Computed values

Formula & Space group & System & expt. & Functional & Remark & Volume [Å³ per atom] \\
\hline
tetragonal Ba$_{3}$Lu$_{2}$O$_{7}$ & No. 139 & at 6 GPa & - & PET-MAD-S 1.6 (machine-learned potential) & - & 15.8 \\
Cs2SnH6 & Fm-3m & - & - & GGA-PBEsol & - & 18.6 \\
tetragonal TiWCu & No. 107 & - & - & r²SCAN & - & 14.6 \\
FeGe3Se2Te2 & Cm & - & - & GGA-PBEsol & not the ground state & 22.0 \\
moncheite (PtTe$_{2}$) & - & -0.5% uniaxial strain along [11-20] & unstrained PtTe2 (P-3m1): volume 24.43 Å³/atom (diffraction) & r²SCAN & - & 26.1 \\
tetragonal NbTi$_{5}$C$_{3}$N$_{3}$ & No. 99 & - & - & DFT-LDA & - & 9.6 \\
BeS & P4/nmm & - & - & rev-vdW-DF2 & - & 15.8 \\
zinc-blende PbTe & - & - & PbTe (Fm-3m): volume 33.61 Å³/atom (298 K, diffraction) & BLYP & - & 52.5 \\